Benchmark for Ir2Al9 (P21/c)

Volume: calculated: r²SCAN 16.12 Å³/atom; PBE 16.42 Å³/atom; PET-MAD-S 1.6 (machine-learned potential) 16.16 Å³/atom; SevenNet-0 (machine-learned potential) 16.4 Å³/atom; PET-OMat-S (machine-learned potential) 16.47 Å³/atom | lab: 16.23 Å³/atom (diffraction)